DFT results

When CaWO4 [I41/a] (on the r2SCAN structure) is calculated with G₀W₀@HSE06, the theoretical lowest direct bandgap is 6.90 eV.

In the lab, Pb2VO2(SeO3)2Cl (P21) shows a = 8.333, b = 5.317, c = 10.71 Å (single crystal, 293 K, single-crystal X-ray diffraction, on the paper's own axes). We ran revTPSS on Pb2VO2(SeO3)2Cl [P2_1] and found that its a-axis lattice constant is 8.418 Å, its lattice parameter b is 5.313 Å, its unit cell dimension c is 10.785 Å and its unit-cell angle β is 111.98 deg.

When SrTa2O6 [Pnma] is calculated with BLYP, the ΔE_f is -3.19 eV per atom.

We ran optB88-vdW on PtAs2 [Pa-3] and found that its effective isotropic shear modulus μ is 82.6 GPa, its Young's modulus of a randomly oriented polycrystal is 205 GPa, its isotropic Poisson's ratio is 0.243, its stiffness matrix element C11 is 286 GPa, its stiffness matrix element C12 is 57.3 GPa and its stiffness matrix element C13 is 57.3 GPa.

Experiment gives Mg (P63/mmc) a C33 of 61.7 GPa (single crystal, 298 K, adiabatic, ultrasonic pulse), a C44 of 16.6 GPa (hcp, single crystal, 298 K) and a C66 of 16.8 GPa (hcp, single crystal). We ran rev-vdW-DF2 on hcp magnesium [P6_3/mmc] and found that its stiffness matrix element C33 is 60.2 GPa, its stiffness matrix element C44 is 16.5 GPa and its stiffness matrix element C66 is 16.2 GPa.

As measured, BaFe12O19 (P63/mmc) has a = 5.88, c = 23 Å (M-type hexaferrite). When barium hexaferrite (BaFe12O19) [P6_3/mmc] is calculated with r²SCAN+U, the a-axis lattice constant is 5.912 Å and the unit cell dimension c is 23.184 Å.

Experimentally, HoVO4 (I41/amd) has a C33 of 310.5 GPa, a C44 of 48.5 GPa and a C66 of 16.07 GPa. We ran rVV10 on zircon-type holmium orthovanadate and found that its stiffness matrix element C33 is 302 GPa, its stiffness matrix element C44 is 45.6 GPa and its stiffness matrix element C66 is 17.9 GPa.

We ran r²SCAN+D3 on natalyite (NaVSi2O6) and found that its ΔE_f is -2.86 eV per atom.